Computed values

At the r2SCAN shifted to the HSE06 gap level, Na3Ag3W2O6F6 (R-3) shows an absorption threshold for vertical transitions at α = 1 μm⁻¹ of 4.41 eV, a theoretical absorption onset relative to the band gap of 0.39 eV, an absorption threshold for vertical transitions at α = 10 μm⁻¹ of 4.63 eV, a 589 nm absorption coefficient due to k-conserving transitions of 0.00 per μm and an ideal solar cell efficiency η (thickness L = 0.5 μm, direct absorption) of 0.0 %. According to r²SCAN, NbRhIn (P63/mmc) has a resistivity–mean free path product along the worst axis of 17.9 ×10⁻¹⁶ Ω m². According to r2SCAN+rVV10, NaLiNbBr6 (P-31c) has a me* of 2.80 mₑ. According to r2SCAN+rVV10, potassium hexabromoniobate(IV) (P21/c) has a conduction-band density-of-states effective mass of 2.6 mₑ, a CB effective density of states at 300 K of 1e+20 cm^-3, a gap to the next-higher conduction band in the same spin channel of 0.00 eV, an energy separation to the opposite-spin conduction band minimum of 0.47 eV, a hole effective mass mp* of 3.5 mₑ and a hole density-of-states effective mass of 2.8 mₑ. At the HSE06 level, RaSrF4 (I41/amd) shows a theoretical lowest direct bandgap of 8.38 eV, a theoretical band gap including spin-orbit coupling of 7.89 eV and a theoretical Eg^dir (with SOC) of 8.02 eV. At the r²SCAN level, MgRuAs (P-62m) shows an average volume per atom of 15.6 A^3/atom. At the r²SCAN level, Ti2VGa3 (Immm) shows an electric field gradient Vzz at Ti of 2.31 ×10²¹ V/m², a titanium electric field gradient (EFG) asymmetry parameter of 0.13, an absolute value of the nuclear quadrupole coupling constant of titanium of 13.8 MHz, a highest Ti NQR frequency of 2.95 MHz, an electric field gradient Vzz at V of -5.36 ×10²¹ V/m² and a vanadium electric field gradient (EFG) asymmetry parameter of 0.32. According to r2SCAN+rVV10, C10H8AuCl2N3O3 (C2/c) has an electric field gradient Vzz at Cl of 29.1 ×10²¹ V/m², a chlorine electric field gradient (EFG) asymmetry parameter of 0.11, an absolute value of the nuclear quadrupole coupling constant of chlorine of 57.5 MHz and a highest Cl NQR frequency of 28.8 MHz. At the r2SCAN shifted to the HSE06 gap level, K2Na2Eu4Nb2O13 (C2/c) shows a refractive index at 589 nm for light polarized at 42° to a of 1.90, a principal index of refraction at λ = 589 nm with vibration direction 16° from c of 1.93 and a refractive index nb at 589 nm of 1.94. According to r2SCAN+rVV10, Tl2SbSe3 (C2/m) has a mean Bader atomic volume of thallium of 27.6 Å3, a mean Bader atomic volume of antimony of 22.5 Å3 and a mean Bader atomic volume of selenium of 29.9 Å3. According to r²SCAN, EuTl3 (P63/mmc) has an average volume per atom of 28.7 A^3/atom. Experimentally, EuTl3 (Pm-3m) has a volume of 26.26 Å³/atom (diffraction). According to r2SCAN+U, LaNiB3O7 (Cmme) has a mean Ni spin magnetic moment including the spin polarization it induces of 2 Bohr magnetons. At the r²SCAN level, TiFeCuSn (F-43m) shows a N(EF) with SOC of 0.39 per eV per atom. At the r²SCAN level, La3Fe2Si2N3 (I4/mmm) shows a logarithmic derivative of the magnetic moment with respect to volume of 1.66 and a bulk modulus B of 134 GPa. At the HSE06 level, Na3Cr4F12 (R-3) shows a maximum absolute local magnetic moment on Cr (atomic-sphere integration) of 3.15 Bohr magnetons. At the r2SCAN+U level, Ce2In5Cl12 (C2/m) shows a theoretical VBM–CBM gap of 0.53 eV. According to r2SCAN with spin–orbit coupling, Ca2SeF2 (I4/mmm) has a spin splitting ΔEVB of 0.00 meV, a valence-band spin-splitting constant of 0.00 eV Å, an energy separation of the spin-split conduction bands of 0.00 meV and a conduction band spin splitting parameter αc of 0.00 eV Å. According to r²SCAN, Sc2RhCuAl4 (Amm2) has a spectral extent of optical hyperbolicity of 0.00 eV and a mean ε2 over 800–2500 nm (interband only, no Drude term) of 33. According to r²SCAN, Ba2Ir3O8 (C2/m) has a pressure coefficient of the band gap dE_g/dP of 7.2 meV/GPa, a theoretical dE_g/d ln V of -0.79 eV, a theoretical hydrostatic deformation potential of the lowest direct gap (dE/d ln V) of -0.79 eV, a logarithmic derivative of the magnetic moment with respect to volume of 0.60 and a bulk modulus B of 111 GPa. At the r²SCAN level, K2MgB4N4H20 (I41/a) shows a B/G ratio of 2.59, a speed of sound (longitudinal) of 4.24 km s⁻¹, a transverse acoustic velocity of 2.14 km s⁻¹, an average sound speed v_avg of 2.40 km s⁻¹, a Debye temperature of 333 K and a minimum lattice thermal conductivity of 1.0 W/mK. At the r²SCAN level, Gd3ReO7 (Cmcm) shows a magnetization M of 0.00 Bohr magnetons per atom. According to r²SCAN, K3LuSi3O9 (Pmn21) has a b-axis hole mass mh,b of 6.8 mₑ, a hole eff. mass (c direction) of 17 mₑ and a mh* (∥ a) of 41 mₑ. At the r2SCAN+U shifted to the HSE06 gap level, CsAlVO(PO4)2·H2O (P21/c) shows a refractive index at 589 nm for light polarized at 38° to a of 1.60, a refractive index nb at 589 nm of 1.63 and a principal index of refraction at λ = 589 nm with vibration direction 22° from c of 1.65. According to r2SCAN+rVV10, Cd3SeS2 (Fdd2) has a mean Bader atomic volume of cadmium of 21.0 Å3, a mean Bader atomic volume of selenium of 33.9 Å3 and a mean Bader atomic volume of sulfur of 29.7 Å3. According to r²SCAN, CsNa(NH2)2 (P3221) has an electric field gradient Vzz at Cs of 7.63 ×10²¹ V/m², a cesium electric field gradient (EFG) asymmetry parameter of 0.57, an absolute value of the nuclear quadrupole coupling constant of cesium of 0.633 MHz, a highest Cs NQR frequency of 0.131 MHz, an electric field gradient Vzz at Na of 1.49 ×10²¹ V/m² and a sodium electric field gradient (EFG) asymmetry parameter of 0.32. At the r²SCAN level, Y6AuS5 (C2/m) shows a 11 component of the elastic stiffness tensor in Voigt notation of 151 GPa, a 12 component of the elastic stiffness tensor in Voigt notation of 46.2 GPa, a 13 component of the elastic stiffness tensor in Voigt notation of 63.3 GPa, a 22 component of the elastic stiffness tensor in Voigt notation of 151 GPa, a 23 component of the elastic stiffness tensor in Voigt notation of 63.5 GPa and a 33 component of the elastic stiffness tensor in Voigt notation of 133 GPa. According to r²SCAN, Y12Co6Bi (Im-3) has a mean Bader atomic volume of yttrium of 20.2 Å3, a mean Bader atomic volume of cobalt of 26.5 Å3 and a mean Bader atomic volume of bismuth of 48.3 Å3. According to r²SCAN, Zr5Pt (P4/mmm) has a N(EF) with SOC of 1.08 per eV per atom and a cohesive energy with SOC of 5.86 eV atom⁻¹. According to r2SCAN+rVV10 shifted to the HSE06 gap, Pt(NH3)2(NO2)2 (C2/m) has an absorption threshold for vertical transitions at α = 1 μm⁻¹ of 3.96 eV, a theoretical absorption onset relative to the band gap of 0.21 eV, an absorption threshold for vertical transitions at α = 10 μm⁻¹ of 5.04 eV, a 589 nm absorption coefficient due to k-conserving transitions of 0.00 per μm and an ideal solar cell efficiency η (thickness L = 0.5 μm, direct absorption) of 0.0 %. According to r²SCAN, Ca2HfTaP4 (P2/m) has a mean ε2 over 800–2500 nm (interband only, no Drude term) of 11. At the r2SCAN+rVV10 level, K2ZrI2Br4 (C2/m) shows a conduction-band density-of-states effective mass of 6.2 mₑ, a CB effective density of states at 300 K of 3.9e+20 cm^-3, an energy of the next conduction band above the lowest one of 0.00 eV, a hole effective mass mp* of 1.9 mₑ, a hole density-of-states effective mass of 5.1 mₑ and a valence band effective density of states Nv at 300 K of 2.9e+20 cm^-3. At the r²SCAN level, ScMgAu2Ga2 (P-3m1) shows a DOS at the Fermi level of 0.36 per eV per atom.